Compound & Symmetry & Case & Method & Remark & Result & experimental value \\
\hline
palladium (Pd) & - & (111)-oriented surface, 13.4 Å thick film & revPBE & - & electron work function 5.0 eV & work function = 5.55 eV ((111) face) \\
ordered Cs$_{0.5}$Li$_{0.5}$Br & P4/nmm & (100)-oriented surface, 13.1 Å thick film & HSE06@PBE & - & electron affinity (EA) 1.5 eV & - \\
Ba$_{4}$HfZrPb$_{2}$O$_{12}$ & I4/mmm & - & DFT (PBEsol) & doubtful: the cell and its end members may not have kept one structure & alloy formation enthalpy from the P4/mmm parent compounds Ba$_{2}$ZrPbO$_{6}$ and Ba$_{2}$HfPbO$_{6}$ -0.245 meV/atom & - \\
rutile stannic oxide & P4$_{2}$/mnm & (100)-oriented surface, 9.5 Å thick film & RPBE & - & electron affinity (EA) 6.7 eV & SnO2 (rutile, P42/mnm): electron affinity = 4.5 eV (approximate, from conduction band minimum versus vacuum) \\